At the PET-MAD-S 1.6 (machine-learned potential) level, CuAgCdGeSe2Te2 in P1 (-1% uniaxial deformation along [010]) shows an atomic volume of 27.4 Å³ per atom.

At the GGA-PBEsol level, Li3NbS2Se2 in Cc (Cc site ordering, fraction of unlike pairs = 53%) shows an atomic volume of 28.7 Å³ per atom.

According to r²SCAN, BaCo4InO7 in F-43m has a max. atomic spin moment ms of 2.697 μB.

According to HSE, NaGeBiTe3 in P3m1 (+1% uniaxial deformation along [0001]) has a mean ε_trans of -0.219 %.

According to r²SCAN, CaTiN2 in Pmmn has a unit-cell parameter a of 3.633 Å, a unit-cell parameter b of 3.914 Å, a unit cell dimension c of 7.549 Å, a density of 3.588 g cm⁻³ and a ⟨dNN⟩ of 2.018 Å. Experimentally, it has a = 3.613, b = 3.937, c = 7.542 Å (293 K, diffraction, on the paper's own axes).

At the LDA level, orthorhombic FeSi2 shows a calculated minimum vertical band gap of 0.754 eV. Measurements on it find a smallest direct gap of 0.84 eV (β, 298 K, optical measurements).

According to r²SCAN, Ni4In2SnSb in Pm has a mean Ni-site bond distance (CN = 9) of 2.676 Å.

According to AM05, defect chalcopyrite HgGa2Se4 has a conduction-band effective mass of 0.11 m0.

At the LDA level, V3WSi2C6 in P3m1 (remark: doubtful: it includes the strain energy of another functional's geometry) shows a ΔHf of 0.22 eV per atom.

According to HSE, ordered Cd0.25Hg0.5Zn0.25Te in R3m (cell parameters taken from MgHg2ZnTe4) has a calculated minimum vertical band gap of 0.732 eV.

At the GGA-PBEsol level, FeV2InN in P4/mmm (spin-parallel state) shows an atomic volume of 12.1 Å³ per atom.

According to r²SCAN, LiMoPO in Pmma has an atomic volume of 14.3 Å³ per atom.

According to SevenNet-l3i5 (machine-learned potential), SbAl2NAs2 in Imm2 has a ΔHf of -0.20 eV per atom.

At the PBE0 level, As2Se3 in C2/m (-2% uniaxial deformation along [010]) shows a calculated electronic band gap of 1.64 eV. Experiment gives unstrained As2Se3 (phase not stated) an optical gap of 1.78 eV (single crystal, 298 K, photon energy where absorption coefficient is 100 cm-1).

According to GGA-PBEsol, Ba3Au2Zn2P4 in P-3m1 ((0001) biaxial strain, ε = -3%) has an atomic volume of 23.0 Å³ per atom.

At the PBEsol+U level, TiFeO3 in Pm-3m shows a mean density of states in a window of roughly ±0.2 eV centred on EF of 1.062 states/eV per atom, a spin polarization near EF of 3.07 % and a max. atomic spin moment ms of 3.752 μB. Measurements on TiFeO3 (R-3) find an ordered moment of 4 μB (for Fe, approximate, neutron diffraction).